Simulation summary

RbSb (No. 19) / r2SCAN+D4 / volume: 42.6 Å³ per atom [experimental value: volume = 42.17 Å³/atom (diffraction)]
MnP-type palladium monogermanide (No. 62) / AM05 / formation energy: -0.51 eV per atom
L10 RhTi / r2SCAN0 / spin moment of Ti: 0.54 μB
Fe4PrP12 (No. 204) / hybrid DFT (HSE06) / formation energy: -0.43 eV per atom
tetragonal thallium indium ditelluride, geometry optimized at the r²SCAN+rVV10 level / DD-RSH-CAM with spin-orbit coupling / calculated band gap: 0.84 eV [experimental value: band gap = 0.86 eV (indirect)]
VAgRb2S4 (No. 70), geometry optimized at the r²SCAN+rVV10 level / B3LYP / calculated band gap: 2.73 eV
famatinite-type Cu3SbSe4 / DFT-PBEsol / lattice constant a: 5.626 Å / lattice constant c: 11.200 Å [experimental value: a = 5.649, c = 11.243 Å (tetragonal permingeatite, ceramic, XRD)]
cubic thallium(III) oxide / vdW-DF2 / calculated band gap: 0.00 eV [experimental value: band gap = 1.6 eV (avicennite)]
CoBaF4 (No. 36) / r2SCAN0 / lattice constant a: 4.172 Å / lattice constant b: 14.519 Å / lattice constant c: 5.854 Å [experimental value: a = 4.21, b = 14.628, c = 5.852 Å (diffraction, on the paper's own axes)]
rock-salt SmTe (Fm-3m), 4f electrons in the valence / r2SCAN+U (remark: in its own antiferromagnetic order) / net magnetic moment: 0.00 μB per atom
InSmBa2Se5 (No. 36) / DFT (r2SCAN) / lattice constant a: 4.320 Å / lattice constant b: 19.126 Å / lattice constant c: 13.432 Å [experimental value: a = 4.287, b = 18.805, c = 13.25 Å (153 K, diffraction, on the paper's own axes)]
wurtzite-stannite copper zinc silicon sulfide / DFT (r2SCAN) / calculated band gap: 1.79 eV [experimental value: band gap = 2.94 eV (orthorhombic, wurtzite-derived)]
corundum-type Mg4Ta2O9 (P-3c1) / DFT (r2SCAN) / lattice constant a: 5.155 Å / lattice constant c: 14.029 Å [experimental value: a = 5.163, c = 14.035 Å (single crystal, single-crystal X-ray diffraction)]
alpha-cesium chloride / vdW-DF2 / TO phonon at Γ: 93.1 cm⁻¹ [experimental value: zone-centre TO phonon = 101 cm⁻¹ (CsCl type)]
PrAlO3 (R-3c) / DFT (r2SCAN) / static dielectric constant: 23.6 [experimental value: static permittivity = 23.2 (at microwave frequency)]
cadmium chloride (CdCl2) (No. 166) / r2SCAN+rVV10 / lattice constant a: 3.833 Å / lattice constant c: 17.451 Å [experimental value: a = 3.854, c = 17.46 Å (hexagonal)]